Simulation summary

Formula & Space group & Case & Theory & Theoretical energy band gap [eV] & experimental value \\
\hline
BiInS3 & P2_1/m, #11 & ε_biax = -1.6% in the (010) plane & HSE06 hybrid DFT & 1.87 & BiInS3 (Pnma): band gap 1.3 eV (film, 500 nm, optical absorption) \\